Computed values

Formula; Symmetry; System; experiment; Method; Remark; Result
B1 sodium fluoride; -; (001)-oriented surface, 11.7 Å thick film; -; HSE06@PBE; -; ionization potential 8.63 eV
LaSc2GaO6; R3; -; -; PBEsol; -; "crystallographic density Dx 5.520 g/cm³; mean nearest-neighbour (NN) spacing 2.045 Å; unit-cell parameter a 5.419 Å; lattice parameter c 14.00 Å; mean interatomic distance between scandium and its 6 nearest neighbouring atoms 2.117 Å"
1T-PtSe2; P-3m1; sheet, 1 layer; -; PBE+D3(BJ); -; cleavage energy 0.66 J m⁻²
diamond cubic tin; -; substitutional B atom, 1 of 32 replaced; -; r2SCAN; doubtful; substitution energy E_sub 1.51 eV
La2CuAl7; P4mm; -; -; r²SCAN+rVV10; -; DOS within ~0.4 eV of EF 0.345 states/eV per atom
PdNiGe; Pmn21; (100)-oriented surface, 5.9 Å thick film; -; PBEsol; -; "mean nearest-neighbour (NN) spacing 2.403 Å; geometric slab thickness excluding atomic radii 4.368 Å; shortest nearest-neighbor distance 2.333 Å"
Li2ZrTeO6; R3; Pb at the Li position (site 2 of 2), x_Pb = 12.5%; undoped Li2ZrTeO6 (R3): band gap 4.06 eV; WC; -; "calculated maximum gap around the Fermi energy 1.159 eV; calculated energy of the lowest unoccupied state relative to the highest occupied state 0.000 eV"
NaLi7O4; P-43m; Cd at the Na position, 1 of 4 replaced; -; LAK; doubtful: it includes the strain energy of another functional's geometry; substitution energy E_sub 3.73 eV